## MgCoTi2O6 [R3], +2.4% uniaxial strain along [1-100]
PBE results
net magnetic moment μ: 0.3 μB/atom

## SnNa2As2 [Ibam, No. 72]
r2SCAN results
mean atomic volume: 28 Å³ per atom

## Mg2ZnO3 [P63/mmc]
SevenNet-l3i5 (machine-learned potential) results
total energy with respect to the P-3m1-ordered phase: -1.608 meV/atom

## ZnAg [Pm-3m, No. 221], at the lattice parameters of HfZn
PBEsol results
average nearest-neighbor distance ⟨d_NN⟩: 2.818 Å
average distance from the Ag site to its 8 nearest neighbors: 2.818 Å

## Al6N5As [P3m1, No. 156]
SevenNet-0 (machine-learned potential) results
remark: doubtful: it relaxed to a cell whose proportions differ from the given one's by over 8%
lowest optical-branch frequency at the BZ center (negative for an imaginary mode): 59.83 1/cm

## ZnPbSe2 [P-6m2, No. 187]
rev-vdW-DF2 results
mean atomic volume: 31 Å³ per atom

## WP (tungsten phosphide) [P-6m2, No. 187]
CHGNet 0.3.0 (machine-learned potential) results
lowest optical-branch frequency at the BZ center (negative for an imaginary mode): 251.9 1/cm

## NiNaAsO4 [R-3, No. 148]
r2SCAN results
net magnetic moment μ: 0.0 μB/atom

## Ti2ZrHf3N6 [Pm, No. 6]
PET-OMAD-S (machine-learned potential) results
K_0: 245 GPa

## Bi2Se [I41/amd]
GFN1-xTB (tight binding) results
mean atomic volume: 30 Å³ per atom

## Bi2RuFeO6 [Pmm2]
rev-vdW-DF2 results
remark: doubtful
unit cell dimension a: 3.806 Å
b: 7.581 Å
length of lattice vector c: 4.630 Å
density: 8.340 g/cc
average nearest-neighbor distance ⟨d_NN⟩: 1.999 Å
distance from oxygen to the closest atom in its first coordination shell: 1.842 Å

## Cd2AgAu [Fm-3m, No. 225]
PBE results
lowest optical-branch frequency at the BZ center (negative for an imaginary mode): 74.36 1/cm

## NbTaLi2O6 [R-3, No. 148], uniaxial strain ∥ [11-20]: -0.5%
HSE06@PBE results
calculated E_g (direct): 4.938 eV

## bcc iron [Im-3m, No. 229]
rev-vdW-DF2 results
K_0: 213 GPa
expt.: bulk modulus = 170 GPa (isothermal)

## Mg2TiO4 (magnesium orthotitanate) [P4_122, No. 91], -1.5% isotropic strain within the (001) plane
PBE results
direction-averaged hole mass m_h (harmonic mean): 1.918 m_0

## Bi2O2Se (bismuth oxyselenide) [I4/mmm, No. 139]
PBE results
mean atomic volume: 19 Å³ per atom
expt.: volume = 18.49 Å³/atom (diffraction)